Calculated properties

When a sheet of monoclinic Sb$_2$Te$_5$ in C2/m, monoclinic (3 layers thick) is calculated with HSE06+D3(BJ) (remark: doubtful: the result may have an error that comes from the set-up or the analysis), the valence band maximum below the vacuum level is 5.15 eV.
We ran PBEsol on the tetragonal Y$_5$Ir$_4$Ni(101) surface in P4/mmm, tetragonal (film thickness 9.8 Å) and found that its WF is 3.70 eV.
When orthorhombic Zr$_3$AlS in Cmcm, orthorhombic is calculated with r²SCAN+SOC, the density of electronic states g(E) within roughly 0.4 eV on either side of the Fermi level is 0.638 states/eV per atom.
We ran sX-LDA on the orthorhombic tin monoxide(010) surface in P2$_1$2$_1$2$_1$, orthorhombic (film thickness 10.9 Å) and found that its computed bandgap energy is 1.61 eV. In the lab, bulk SnO (P4/nmm) shows a band gap of 0.7 eV.
We ran r²SCAN+D3(BJ) on a sheet of monoclinic YHSe$_2$ in P2$_1$/m, monoclinic (1L) and found that its energy of cleavage is 0.27 J/m^2.
When the (11-20) surface of K3Na3Bi2 in P3m1 (14.1 Å film) is calculated with PBEsol, the valence band maximum below the vacuum level is 2.74 eV.
We ran LDA on the monoclinic Pb$_3$CdSeTe$_3$(010) surface in Cm, monoclinic (film thickness 8.8 Å) and found that its electron affinity χ is 4.13 eV.
We ran r²SCAN+D3(BJ)-ATM on a neutral O vacancy (site 1 of 4) in MgZn6O7 in Imm2 (28-atom cell, from the pure elements) and found that its formation enthalpy is 5.18 eV.
When a neutral La vacancy (V$_{La}$) (next to 3 Al and 4 Si) in orthorhombic La$_2$AlSi in Amm2, orthorhombic (supercell of 48 atoms) is calculated with r2SCAN, the mean radial shift ⟨Δr⟩ of the defect's first neighbours (negative if inward) is 0.074 Å and the maximum host-atom displacement is 0.157 Å.
When a (100) film of BaCdBiF (about 9 Å thick (on the ordered crystal's own axes), with As for the outermost Bi) is calculated with AM05, the computed bandgap energy is 0.74 eV.
We ran PBEsol on Hg substituting for Ga in MnGa4 in R-3m (1 in 24) and found that its a is 7.782 Å, its unit-cell parameter c is 4.864 Å, its average distance from the dopant site to its 2 nearest neighbors is 2.549 Å and its ΔV$_{atom}$/V$_{atom}$ is 1.270 %.
We ran r2SCAN on a neutral Pt vacancy (V$_{Pt}$) in tetragonal Sc$_2$Pt$_2$In in P4/mbm, tetragonal (supercell size: 30 atoms, reference: pure elements) and found that its formation enthalpy is 2.11 eV.
When tetragonal HfPd$_2$Au in P4/mmm, tetragonal is calculated with TM, the density of electronic states g(E) within roughly 0.2 eV on either side of the Fermi level is 0.333 states/eV per atom and the mean magnitude of the group velocity on the Fermi surface is 6.042 10⁵ m/s.
When tetragonal LaRu$_2$Sb$_2$ in I4/mmm, tetragonal is calculated with r2SCAN, the density of electronic states g(E) within roughly 0.2 eV on either side of the Fermi level is 0.440 states/eV per atom.
When a neutral Ga-on-Si antisite (Ga$_{Si}$) (3-fold site) in orthorhombic Y$_3$GaSi$_3$ in Imm2, orthorhombic (supercell of 35 atoms) is calculated with PBEsol, the density of electronic states g(E) within roughly 0.4 eV on either side of the Fermi level is 0.463 states/eV per atom.
When Au substituting for Pd in PdNb2S4Se2 in C2/m (1 in 5) is calculated with TM (remark: doubtful: it includes the strain energy of another functional's geometry), the substitutional energy is 1.03 eV.